Computed values

According to r²SCAN, AuAgS4 (space group P2/c) (+1% biaxial strain in the (001) plane) has a mean atomic volume of 21.1 A^3/atom.
At the PBEsol level, MnPt14Sn (space group P4/mmm) shows a mean atomic volume of 15.2 A^3/atom.
According to PBEsol, Al2C3MgNb6 (space group Cc) has a mean atomic volume of 14.7 A^3/atom.
At the LDA level, GeMg2O4 (space group C2/m) shows a mean atomic volume of 9.8 A^3/atom. Measurements on GeMg2O4 (Fd-3m) find a volume of 10.01 Å³/atom (diffraction).
According to BEEF-vdW, β-BW (uniaxial strain ∥ [010]: -1.6%) has a mean atomic volume of 10.5 A^3/atom. Experimentally, unstrained BW (I41/amd) has a volume of 10.27 Å³/atom (diffraction).
At the r²SCAN level, CrRh5 (space group P4/mmm) (uniaxial strain ∥ [100]: +1.2%) shows a mean atomic volume of 13.5 A^3/atom.
According to r²SCAN, BaIrO6Rh (space group P312) (under 2 GPa pressure) has a mean atomic volume of 14.6 A^3/atom.
At the HSEsol level, Ga7Ti (space group Fm-3m) (+0.5% isotropic strain within the (001) plane) shows a mean atomic volume of 16.3 A^3/atom.